rock-salt SrO (Fm-3m) / LAK / bulk modulus B_0 94 GPa; vs lab value: bulk modulus 91.2 GPa (adiabatic)
wurtzite ZnS (P63mc) / B3LYP / bulk modulus B_0 68 GPa; vs lab value: bulk modulus 76 GPa (single crystal)
Ba4 O10 Ru3 (Cmce) / PBE+D3 / cell parameter a 5.762 Å / unit-cell parameter b 13.248 Å / unit cell dimension c 13.093 Å; vs lab value: a = 5.776, b = 13.271, c = 13.083 Å (single crystal, 295 K, single-crystal X-ray diffraction, on the paper's own axes)
c-Zr3N4 / MS2 / cell parameter a 6.740 Å; vs lab value: a = 6.74 Å (powder)